Compound  Space group  Case  Theory  Result  experiment
orthorhombic SnPb  Pmma  -  MS0  N(E) within ~0.2 eV of E$_{F}$ 0.177 states/eV per atom; Fermi-surface average of v$_{F}$ 6.961 10⁵ m/s  -
tetragonal SnV$_{2}$  I4/mmm  -  rev-vdW-DF2  N(E) within ~0.2 eV of E$_{F}$ 0.682 states/eV per atom; Fermi-surface average of v$_{F}$ 3.209 10⁵ m/s  -
cubic IrNbTaTi  F$\bar{4}$3m  -1% biaxial strain in the (001) plane  hybrid DFT (HSE06)  N(E) within ~0.2 eV of E$_{F}$ 0.628 states/eV per atom; Fermi-surface average of v$_{F}$ 4.255 10⁵ m/s; E(ε) − E(0) 4.521 meV/atom; average of the two in-plane principal stresses (tension taken as positive) -4.292 GPa  -
trigonal Al$_{2}$Ga$_{2}$N$_{3}$P  P3m1  +1.6% biaxial strain in the (0001) plane  DFT (LDA)  N(E) within ~0.2 eV of E$_{F}$ 0.043 states/eV per atom; E(ε) − E(0) 6.155 meV/atom; average of the two in-plane principal stresses (tension taken as positive) 4.804 GPa  -
tetragonal GaHfCo$_{2}$  P4/mmm  -3% biaxial strain in the (001) plane  hybrid DFT (HSE06)  N(E) within ~0.2 eV of E$_{F}$ 0.296 states/eV per atom; Fermi-surface average of v$_{F}$ 5.388 10⁵ m/s; E(ε) − E(0) 26.73 meV/atom; average of the two in-plane principal stresses (tension taken as positive) -11.16 GPa  -
D019 Fe3Sn  P63/mmc  +2.4% biaxial strain in the (0001) plane  DFT (r2SCAN)  N(E) within ~0.2 eV of E$_{F}$ 0.575 states/eV per atom; degree of spin polarisation around E$_{F}$ -38.32 %; highest spin moment of any atom 2.836 μB; E(ε) − E(0) 10.26 meV/atom; average of the two in-plane principal stresses (tension taken as positive) 4.335 GPa  unstrained Fe3Sn (P63/mmc): ordered moment 2.27 μB (single crystal, for Fe, 2 K, SQUID saturation magnetisation per Fe)
tetragonal InPt$_{2}$Mg$_{3}$  P4/mmm  -  DFT (LDA)  N(E) within ~0.2 eV of E$_{F}$ 0.258 states/eV per atom; Hill shear modulus 40.39 GPa; modulus of elasticity (Hill average) 104.8 GPa; second-order elastic constant C$_{11}$ 194.7 GPa; second-order elastic constant C$_{12}$ 34.49 GPa; second-order elastic constant C$_{13}$ 54.06 GPa  -
HfMoS4  R3m  -  HSE06+D3(BJ)  N(E) within ~0.2 eV of E$_{F}$ 0.146 states/eV per atom  -
cubic titanium nitride  F$\bar{4}$3m  -  DFT-PBEsol  N(E) within ~0.2 eV of E$_{F}$ 0.434 states/eV per atom; Fermi-surface average of v$_{F}$ 5.055 10⁵ m/s; Hill shear modulus 84.66 GPa; modulus of elasticity (Hill average) 224.6 GPa; total energy with respect to the NaCl-type structure 379.1 meV/atom; Poisson's ratio ν$_{H}$ in the Hill approximation 0.327  TiN (Fm-3m): shear modulus 210 GPa (polycrystal, 298 K), Young's modulus 440 GPa, Poisson's ratio 0.23 (298 K)
CoNiAl5  Cm  -  OFR2  N(E) within ~0.2 eV of E$_{F}$ 0.496 states/eV per atom  -
Pd3FeAg2  P4/mmm  -  hybrid DFT (HSE06)  N(E) within ~0.2 eV of E$_{F}$ 0.298 states/eV per atom; degree of spin polarisation around E$_{F}$ -32.78 %; highest spin moment of any atom 3.744 μB  -
rhombohedral AlB$_{3}$As$_{4}$  R3m  at 10 GPa  DFT-PBEsol  N(E) within ~0.2 eV of E$_{F}$ 0.132 states/eV per atom  -
trigonal NbTi$_{5}$C$_{3}$  P31m  -  SG4  N(E) within ~0.2 eV of E$_{F}$ 0.870 states/eV per atom  -
SrAgIrGe2  I-4m2  -  vdW-DF-cx  N(E) within ~0.2 eV of E$_{F}$ 0.533 states/eV per atom  -
tetragonal MoW$_{5}$Si$_{2}$  P$\bar{4}$m2  -  DFT-PBEsol  N(E) within ~0.2 eV of E$_{F}$ 0.438 states/eV per atom; Hill shear modulus 147.7 GPa; modulus of elasticity (Hill average) 379.2 GPa; second-order elastic constant C$_{11}$ 553.8 GPa; second-order elastic constant C$_{12}$ 159.4 GPa; second-order elastic constant C$_{13}$ 162.9 GPa  -
tetragonal Sn$_{2}$YMg  P4/mmm  +2.25% shear strain between [001] and [110]  DFT (r2SCAN)  N(E) within ~0.2 eV of E$_{F}$ 0.433 states/eV per atom; Fermi-surface average of v$_{F}$ 7.478 10⁵ m/s; E(ε) − E(0) 1.021 meV/atom; τ$_{shear}$ 0.602 GPa  -